VSn2PtS8, sheet, +1.6% biaxial strain in its plane; r2SCAN; magnetic moment: 0.08 μB/atom
O4TaV in Cmmm, under biaxial strain of +1% in the (100) plane, other dimensions fixed; PBE; magnetic moment: 0.33 μB/atom
MnPtGa in P63/mmc, -1.6% biaxial strain in the (0001) plane; LDA; magnetic moment: 1.04 μB/atom; vs measured: unstrained MnPtGa (Ni2In type, P63/mmc): saturation moment per atom = 1.05 μB (powder, magnetometry)
Ba2Cr2Ge3Ir4 in Cmcm; PBE; magnetic moment: 0.46 μB/atom
Al4CoNi2Rh in Fmm2; PBEsol; magnetic moment: 0.06 μB/atom
CrWVO6 in P-421m; r2SCAN; magnetic moment: 0.56 μB/atom
Fe2PdPt in P4mm; LDA; magnetic moment: 1.53 μB/atom
Mn5Nb5Si6 in P31m; r2SCAN; magnetic moment: 0.83 μB/atom
Fe3Mn2 in Fmmm, +2.4% [010] uniaxial strain; PBEsol; magnetic moment: 1.61 μB/atom
CoFeNbSi in F-43m, +3% [110] uniaxial strain; PBEsol; magnetic moment: 0.49 μB/atom
CuF8Na4Pd in P-1, under biaxial strain of +2.4% in the (001) plane, other dimensions fixed; HSE06; magnetic moment: 0.07 μB/atom
ReS8TaW2 in P-6m2, -1% [11-20] uniaxial strain; PBE+D3(BJ); magnetic moment: 0.05 μB/atom
MnNaO2 in P-1, under 4.5 GPa pressure; MS2; magnetic moment: 0.00 μB/atom
As2Co2IrNi in P-62m, +1% equibiaxial strain in (0001); PBE; magnetic moment: 0.16 μB/atom
CoFe in Pm-3m; PBEsol; magnetic moment: 2.21 μB/atom; vs measured: saturation moment per atom = 2.5 μB (0 K)
Al2CoNa4O6 in Pnnm; PBE+U; magnetic moment: 0.23 μB/atom
Cu2GaMnTe4 in I-4; r2SCAN; magnetic moment: 0.50 μB/atom
N2VZr in P-3m1; r2SCAN; magnetic moment: 0.38 μB/atom
shandite-type Co3S2Sn2, under biaxial strain of +1% in the (0001) plane, other dimensions fixed; PBEsol; magnetic moment: 0.14 μB/atom; vs measured: unstrained Co3S2Sn2 (R-3m): saturation moment per atom = 0.1314 μB (single crystal, magnetisation)
FeAuNi2 in Pmma; PBE; magnetic moment: 1.08 μB/atom
Fe6O7Rb2 in Pnnm; PBE+U; magnetic moment: 0.00 μB/atom
F4HgMn in I4/mcm; r2SCAN; magnetic moment: 0.00 μB/atom
H3KMn in Pm-3m; PBE0; magnetic moment: 0.00 μB/atom
Co2Cu3Li8O10 in Cm; PBE+U; magnetic moment: 0.04 μB/atom
Fe5Si3 in P63/mcm, -2% equibiaxial strain in (0001); PW91; magnetic moment: 0.84 μB/atom; vs measured: unstrained Fe5Si3 (D8_8 (Mn5Si3 type), P63/mcm): saturation moment per atom = 0.606 μB (0 K)
VNbS4 in P2/m; r2SCAN; magnetic moment: 0.27 μB/atom
HfSSe3V in P3m1, +2% [11-20] uniaxial strain; PBE+D3(BJ); magnetic moment: 0.17 μB/atom
GaIMnSe2 in P2/m; PBEsol; magnetic moment: 0.00 μB/atom
F6NaNiTl2 in Fm-3m; PBE+U; magnetic moment: 0.29 μB/atom
Mn2Te3Zn in P-3m1, -1.5% [0001] uniaxial strain, lateral dimensions fixed; PBE; magnetic moment: 1.37 μB/atom
antiperovskite Mn3ZnC in Pm-3m, spins alternating (111) planes; AM05; magnetic moment: 0.00 μB/atom; vs measured: Mn3ZnC (cubic perovskite, Pm-3m): saturation moment per atom = 0.942 μB (ferromagnetic cubic phase, extrapolated from 231 K)
FePt in P4/mmm; PBEsol; magnetic moment: 1.43 μB/atom; vs measured: Fe0.5Pt0.5 (alloy, Fm-3m): saturation moment per atom = 1.48 μB (4.2 K, magnetization)